DFT results

Formula	Symmetry	Method	Remark	Result	measured
Ba₅B₃O₉F	Pnma, orthorhombic	B3LYP	-	atomic volume 16.9 A^3/atom	volume 16.12 Å³/atom (293 K, diffraction)
CsB₃O₅ (cesium triborate)	P2₁2₁2₁, orthorhombic	r2SCAN	-	lattice constant a 6.047 Å; b-axis lattice constant 8.480 Å; c-axis length 9.599 Å	a = 6.18, b = 8.48, c = 9.17 Å (diffraction, on the paper's own axes)
bcc barium	-	r2SCAN	-	lattice constant a 5.071 Å	a = 5.025 Å (293 K)
GaN (gallium nitride)	-	revPBE	-	atomic volume 12.0 A^3/atom	volume 11.52 Å³/atom (diffraction)
Rh (rhodium)	-	HSE06	-	elastic modulus C33 475 GPa; elastic modulus C44 206 GPa; elastic modulus C66 206 GPa	C44 184 GPa (fcc, 300 K)
demicheleite-(Cl) (bismuth sulfochloride)	-	revTPSS	-	enthalpy of formation -0.70 eV atom⁻¹	formation enthalpy -207.5 kJ/mol (powder, 298 K, decomposition pressure measurements)
TiOCl (titanium(III) oxychloride)	Pmmn, orthorhombic	optB88-vdW	-	lattice constant a 3.251 Å; b-axis lattice constant 4.005 Å; c-axis length 7.506 Å	a = 3.365 Å (short in-plane axis, on the paper's own axes)
IrEuGe₃	I4mm, tetragonal	LAK	in its own antiferromagnetic order	magnetization M 0.00 μ_B/atom	saturation moment per atom 1.4 μB (single crystal, in a saturating field, high-field magnetization)